Computed values

With GGA-PBE, we obtain for Ca2WN2 (C2/m) (+1.5% biaxial strain in the (100) plane) a longest Ca–neighbour distance in the first coordination sphere of 2.717 angstrom and a strain perpendicular to the (100) plane of -0.498 %. Measurements on unstrained SiC (15R, R3m) find a band gap of 2.9 eV (indirect). Calculations on 15R-SiC (biaxially strained by -1% in the (0001) plane) with mBJ yield a calculated band gap E_g of 2.86 eV. Calculations on the molybdenum cobalt nickel silicide MoCoNiSi6 (I4mm, tetragonal) (biaxially strained by +3% in the (001) plane) with GGA-PBE yield a cell volume per atom of 14.4 Å³ per atom. Calculations on a free-standing 2D crystal of vanadium tin selenide VSnSe4 with r²SCAN yield a total magnetic moment per atom of 0.16 Bohr magnetons per atom. With GGA-PBEsol, we obtain for the strontium calcium palladium arsenide SrCaPd4As4 (C2/m, monoclinic) a ⟨d⟩ from the Pd site to its 4 NNs of 2.519 angstrom. Experiment gives unstrained Cs2LiVS4 (Fddd) a volume of 29.98 Å³/atom (diffraction). Calculations on the cesium lithium vanadium sulfide Cs2LiVS4 (Fddd, orthorhombic) (uniaxial [010] strain of +2.4%) with LDA yield a cell volume per atom of 27.9 Å³ per atom. Calculations on TlGaSeTe (P-6m2, hexagonal) with PET-OMat-S+D3(BJ) (machine-learned potential) yield a single-crystal elastic constant C44 of 10.62 GPa and a Poisson's ratio (Voigt–Reuss–Hill average) of 0.263. Calculations on VNbCSi (R3m, rhombohedral) with r²SCAN yield a density of 5.935 g cm⁻³, a nearest-neighbor distance averaged over all atoms of 2.218 angstrom, a unit-cell edge length a of 3.030 angstrom, a c lattice constant of 19.42 angstrom and a ⟨d⟩ from the V site to its 3 NNs of 2.018 angstrom.